First-principles data

| Formula | Symmetry | System | Method | Remark | net magnetic moment μ [Bohr magnetons per atom] | expt. |
|---|---|---|---|---|---|---|
| MnCo₄In₃ | R3̄m | - | DFT (PBEsol) | - | 0.67 | - |
| Fe₃Ni₅ | Cmmm | - | DFT (PBEsol) | - | 1.38 | - |
| TaCo2 | Fd-3m | at 12 GPa | WC | - | 0.14 | - |
| CrRh₄NiAl₂ | P4/mmm | - | DFT (PBEsol) | - | 0.43 | - |
| Mo₄Cr₃WMn₄In₄ | P4̄3m | - | AM05 | - | 0.50 | - |
| platinum manganese | Amm2 | - | DFT (PBEsol) | not the ground state | 1.94 | - |
| triiron boride | I4̄2m | -2.4% biaxial strain in the (100) plane | MVS | - | 1.74 | - |
| VMn₃Se₆ | R3̄ | +0.8% biaxial strain in the (0001) plane | r2SCAN meta-GGA | - | 1.40 | - |
| InMnVH₆ | P312 | - | DFT (PBEsol) | - | 0.11 | - |
| triiron aluminide | I4/mmm | -1% biaxial strain in the (001) plane | OFR2 | - | 1.51 | unstrained Fe3Al (Fm-3m): saturation moment per atom 1.3 μB |
| NaCrSe2 | P-3m1 | at 4.5 GPa | DFT-LDA | - | 0.75 | NaCrSe2 (R-3m) at ambient pressure: saturation moment per atom 0.75 μB (single crystal, in a saturating field, 2 K, SQUID magnetometry) |
| CeTeF | P6₃/mmc | - | PBEsol+SOC | - | 0.31 | - |
| Pt7Ni | Fm-3m | spins ferromagnetic | r2SCAN meta-GGA | - | 0.40 | - |
| Fe₂Pt₅Ni₂Si | P4/mmm | - | DFT-LDA | - | 0.80 | - |
| Tl₂FeSe₂ | Ibam | - | HISS | not the ground state | 0.80 | - |
| La₄TiPS₂ | P2/m | - | DFT-LDA | - | 0.33 | - |